Computed values

Within DFT-LDA, InBr (#63) is found to have a theoretical widest band gap in the vicinity of the Fermi level of 0.652 eV and a theoretical energy separation between the highest filled and lowest empty states of 0.652 eV. As measured, InBr (Cmcm) has a band gap of 2.13 eV (an indirect exciton gap, at 2 K, by wavelength-modulated absorption, on a single crystal). Within DD-PBE0, the point defect Zn_Al (6-fold site) in AlGaMgO₄ (#8) (1 in 8) is found to have a theoretical widest band gap in the vicinity of the Fermi level of 3.962 eV, a theoretical energy separation between the highest filled and lowest empty states of 2.454 eV, a total spin magnetic moment of the cell of 1 Bohr magnetons and a maximum local spin moment of 0.305 Bohr magnetons. Within GW (G0W0@r²SCAN), the point defect Oᵢ⁰ in ordered Pb₃CdSe₀.₅Te₃.₅ (#6) (32-atom cell) is found to have a theoretical widest band gap in the vicinity of the Fermi level of 0.907 eV and a theoretical energy separation between the highest filled and lowest empty states of 0.907 eV. The point defect v_Cl⁰ in RbBrCl₂ (#166) (48-atom cell) was studied in mBEEF, where its theoretical widest band gap in the vicinity of the Fermi level equals 1.484 eV and its theoretical energy separation between the highest filled and lowest empty states equals 1.484 eV. α-V₂O₅ was studied in PBEsol+U, where its theoretical widest band gap in the vicinity of the Fermi level equals 2.035 eV and its theoretical energy separation between the highest filled and lowest empty states equals 2.035 eV. Experiment gives it an optical gap of 2.3 eV (orthorhombic layered (Pmmn), single crystal, 300 K, transmission EELS). Within DSH, zinc-blende BeS (#216) is found to have a theoretical widest band gap in the vicinity of the Fermi level of 4.726 eV and a theoretical energy separation between the highest filled and lowest empty states of 4.726 eV. As measured, BeS (F-43m) has a band gap of 5.5 eV. LiNbO3-type SnZnO₃ was studied in B1WC, where its theoretical widest band gap in the vicinity of the Fermi level equals 2.843 eV and its theoretical energy separation between the highest filled and lowest empty states equals 2.843 eV. In the lab, it shows a band gap of 3.4 eV. Within vdW-DF-cx, AuCl (I41/amd) is found to have a theoretical widest band gap in the vicinity of the Fermi level of 1.893 eV and a theoretical energy separation between the highest filled and lowest empty states of 1.893 eV. Within hybrid DFT (HSE06), the point defect In_B (site 2 of 2) in Al₂B₃N₅ (#119) (6.67% In) is found to have a theoretical widest band gap in the vicinity of the Fermi level of 3.803 eV and a theoretical energy separation between the highest filled and lowest empty states of 3.803 eV. P substituting for N in Sr3NBi (Pm-3m) (1 in 7) was studied in hybrid DFT (HSE06), where its theoretical widest band gap in the vicinity of the Fermi level equals 0.935 eV and its theoretical energy separation between the highest filled and lowest empty states equals 0.935 eV. As measured, Sr3NBi (Pm-3m) has an optical gap of 0.89 eV (at an unstated temperature, by diffuse reflectance, on a powder). CoZr₆Cl₁₅ (#229) was studied in hybrid DFT (HSE06), where its theoretical widest band gap in the vicinity of the Fermi level equals 1.814 eV and its theoretical energy separation between the highest filled and lowest empty states equals 1.814 eV. Within hybrid DFT (HSE06), the point defect Nd_La in rhombohedral perovskite GaLaO₃ (25% Nd) (remark: doubtful) is found to have a theoretical widest band gap in the vicinity of the Fermi level of 5.168 eV. As measured, undoped GaLaO3 (Pnma) has a band gap of 4.4 eV. Within hybrid DFT (HSE06), the point defect Se_Ge in chalcopyrite ZnGeP₂ (#122) (6.25% Se) is found to have a theoretical widest band gap in the vicinity of the Fermi level of 1.105 eV and a theoretical energy separation between the highest filled and lowest empty states of 1.105 eV. Experimentally, undoped ZnGeP2 (I-42d) has a band gap of 2.05 eV (experimental pseudodirect gap quoted from Landolt-Börnstein). The point defect Se_O (site 4 of 4) in BaH₂O₇Cl₂ (#15) (1 in 14) was studied in hybrid DFT (HSE06), where its theoretical widest band gap in the vicinity of the Fermi level equals 3.810 eV and its theoretical energy separation between the highest filled and lowest empty states equals 3.810 eV. Within DFT-LDA, the point defect As_Te (site 3 of 7) in Zn₄Cd₃Te₇ (#1) (1 in 14) is found to have a theoretical widest band gap in the vicinity of the Fermi level of 0.691 eV and a theoretical energy separation between the highest filled and lowest empty states of 0.000 eV. Within HISS, Te substituting for Se in Ag2HgSiS2Se2 (C2) (1 in 8) is found to have a theoretical widest band gap in the vicinity of the Fermi level of 1.473 eV and a theoretical energy separation between the highest filled and lowest empty states of 1.473 eV. Within hybrid DFT (HSE06), S substituting for Te in a sheet of Zr3Se4Te2 (10% S) is found to have a theoretical widest band gap in the vicinity of the Fermi level of 0.608 eV and a theoretical energy separation between the highest filled and lowest empty states of 0.608 eV. CsGeBiBr₆ (#149) was studied in hybrid DFT (HSE06), where its theoretical widest band gap in the vicinity of the Fermi level equals 3.538 eV and its theoretical energy separation between the highest filled and lowest empty states equals 3.538 eV. Within revPBE0, Zn₄HgMgS₆ (#156) is found to have a theoretical widest band gap in the vicinity of the Fermi level of 2.865 eV and a theoretical energy separation between the highest filled and lowest empty states of 2.865 eV. Within revPBE0, the point defect v_Sb⁰ (site 1 of 2) in Pd₄Zr₃Sb₄ (#121) (33-atom cell) is found to have a theoretical widest band gap in the vicinity of the Fermi level of 0.480 eV and a theoretical energy separation between the highest filled and lowest empty states of 0.000 eV. Within M08-SO, wurtzite ZnTe (#186) is found to have a theoretical widest band gap in the vicinity of the Fermi level of 4.041 eV and a theoretical energy separation between the highest filled and lowest empty states of 4.041 eV. Experimentally, ZnTe (P63mc) has a band gap of 2.3 eV (nanostructure, micro-photoluminescence of single nanowires at room temperature). Within hybrid DFT (HSE06), Zn substituting for Sn in Ca2SnO4 (Pbam) (1 in 4) is found to have a theoretical widest band gap in the vicinity of the Fermi level of 2.875 eV, a theoretical energy separation between the highest filled and lowest empty states of 0.079 eV, a total spin magnetic moment of the cell of 2 Bohr magnetons and a maximum local spin moment of 0.344 Bohr magnetons. In experiments on undoped Ca2SnO4 (Pbam), the band gap is 5.05 eV. The point defect W_Mo in Mo₂VTiO₁₀ (#75) (1 in 4) was studied in N12, where its theoretical widest band gap in the vicinity of the Fermi level equals 1.300 eV and its theoretical energy separation between the highest filled and lowest empty states equals 0.429 eV. Within hybrid DFT (HSE06), ZrGeO₄ (#88) is found to have a theoretical widest band gap in the vicinity of the Fermi level of 5.772 eV and a theoretical energy separation between the highest filled and lowest empty states of 5.772 eV. Within RS-DDH, ordered Li₂S₀.₅Se₀.₅ (#123) is found to have a theoretical widest band gap in the vicinity of the Fermi level of 4.501 eV and a theoretical energy separation between the highest filled and lowest empty states of 4.501 eV. Within HISS, the point defect Hg_Cd (site 2 of 2) in ordered Mg₀.₃₇₅Cd₀.₃₇₅Zn₀.₂₅Se (#81) (1 in 6) is found to have a theoretical widest band gap in the vicinity of the Fermi level of 2.709 eV and a theoretical energy separation between the highest filled and lowest empty states of 2.709 eV. Mn substituting for Ti in LiNbO3-type ZnTiO3 (R3c) (1 in 8) was studied in hybrid DFT (HSE06), where its theoretical widest band gap in the vicinity of the Fermi level equals 3.408 eV, its theoretical energy separation between the highest filled and lowest empty states equals 3.408 eV, its total spin magnetic moment of the cell equals 3 Bohr magnetons and its maximum local spin moment equals 2.736 Bohr magnetons. Measurements on undoped ZnTiO3 (R-3) find a band gap of 3.06 eV. Sn₂Na₃F₆Cl (#167) was studied in GW (G0W0@r²SCAN), where its theoretical widest band gap in the vicinity of the Fermi level equals 5.538 eV and its theoretical energy separation between the highest filled and lowest empty states equals 5.538 eV. When it is measured, the optical gap is 3.88 eV (UV-vis-NIR diffuse reflectance edge). MnSeO₄ (#62) was studied in hybrid DFT (HSE06) (remark: not the ground state), where its theoretical widest band gap in the vicinity of the Fermi level equals 3.171 eV, its theoretical energy separation between the highest filled and lowest empty states equals 3.171 eV and its maximum local spin moment equals 4.402 Bohr magnetons. As measured, it has an ordered moment of 5 μB (CuSO4 type, for Mn, neutron diffraction). The point defect v_Fr⁰ in PtFr₂H₄ (#139) (28-atom cell) was studied in DD-RSH-CAM (remark: doubtful: a hybrid seldom loses a moment, so this one has probably kept a false state from its start), where its theoretical widest band gap in the vicinity of the Fermi level equals 4.062 eV, its theoretical energy separation between the highest filled and lowest empty states equals 0.000 eV, its total spin magnetic moment of the cell equals 0.000 Bohr magnetons and its maximum local spin moment equals 0.072 Bohr magnetons. Within hybrid DFT (HSE06), N substituting for O in Cs2PuO2Cl4 (C2/m) (12.5% N) (remark: doubtful) is found to have a theoretical widest band gap in the vicinity of the Fermi level of 2.562 eV and a theoretical energy separation between the highest filled and lowest empty states of 2.562 eV. Within DFT-LDA, ordered PbSn₂S₁.₅Se₁.₅ (#164) (remark: doubtful: the k-points may have missed a band edge, or a crossing of bands) is found to have a theoretical widest band gap in the vicinity of the Fermi level of 0.399 eV and a theoretical energy separation between the highest filled and lowest empty states of 0.399 eV.